First-principles data

FeCl2 (space group C2/m) by rSCAN (remark: not the ground state) => highest spin magnetic moment among all atomic sites 3.576 μ_B [expt.: FeCl2 (hexagonal, R-3m): ordered moment = 4.4 μB (for Fe, neutron diffraction)]
TiSiC₂ (space group P3m1, No. 156) by GGA-PBE (remark: doubtful) => static relative permittivity 22.2
2H-tungsten telluride, ε_biax = +1.6% in the (0001) plane by rev-vdW-DF2 => theoretical VBM–CBM gap 0.75 eV [expt.: WTe2 (6-layer polytype, Pmn21): band gap = 0.03 eV (film, doped, 2 layers, 10 K, ARPES)]
Sr₂CuO₂I₂, 2D sheet, +0.5% in-plane biaxial strain by GGA-PBE => strain energy per atom 0.424 meV/atom
CrMoC2 (space group R-3m), at 9 GPa by GGA-PBE => near-Fermi-level density of states (DOS, window half-width ≈ 0.2 eV) 0.516 states/eV per atom, Fermi velocity averaged over the Fermi surface 3.744 10⁵ m/s, spin polarisation near the Fermi level 27.94 %, highest spin magnetic moment among all atomic sites 1.750 μ_B
FeTeSe (space group Pmn2₁, No. 31) by MACE-MPA-0 (machine-learned potential) => cell volume per atom 18.7 Å3/atom
Rb₂MnS₂ (space group Ibam, No. 72) by GGA-PBEsol => highest spin magnetic moment among all atomic sites 4.422 μ_B
trigonal LN by GGA-PBE => cell volume per atom 10.9 Å3/atom [expt.: volume = 10.62 Å³/atom (293 K, diffraction)]
TiGe3O8 (space group C2/m) by GGA-PBE => theoretical minimum direct band gap 1.901 eV
Cu2ZnSnSe4 (space group Ama2) by GGA-PBE => near-Fermi-level density of states (DOS, window half-width ≈ 0.4 eV) 0.358 states/eV per atom, total energy with respect to the I4̄-ordered phase 56.19 meV/atom
La₂MnCoPb₂ (space group P4̄m2, No. 115) by GGA-PBEsol => magnetization M 0.75 μB per atom
zinc-blende CdSe (space group F-43m), +0.75% biaxial strain in the (111) plane by GGA-PBEsol => lattice constant a 6.107 Å, density 5.582 g/cm³, average nearest-neighbor distance 2.640 Å, minimum distance from Cd to its nearest neighbors 2.640 Å, first-shell Cd bond distance (max.) 2.646 Å, ε⊥ (normal to the (111) plane) -0.677 % [expt.: unstrained CdSe (cubic, F-43m): a = 6.05 Å (300 K); unstrained CdSe (zinc blende, F-43m): density = 5.66 g/cm³]
rock-salt cadmium(II) oxide by r2SCAN meta-GGA => formation energy per atom -1.25 eV/atom [expt.: formation enthalpy = -259.4 kJ/mol (298 K)]
PbCdSSe (space group P4/mmm, No. 123) by GGA-PBEsol (remark: without LO-TO splitting) => highest phonon wavenumber at q = 0 (without LO–TO splitting) 173 cm-1
TiTaW₆ (space group Pmmm, No. 47), ε_biax = +1.6% in the (001) plane by GGA-PBEsol => cell volume per atom 16.1 Å3/atom
Pb6Se5Te (space group P3m1) by GGA-PBE (remark: doubtful) => orientationally averaged electronic relative permittivity εr,∞ 11.64, zero-frequency electronic refractive index (directional average) 3.412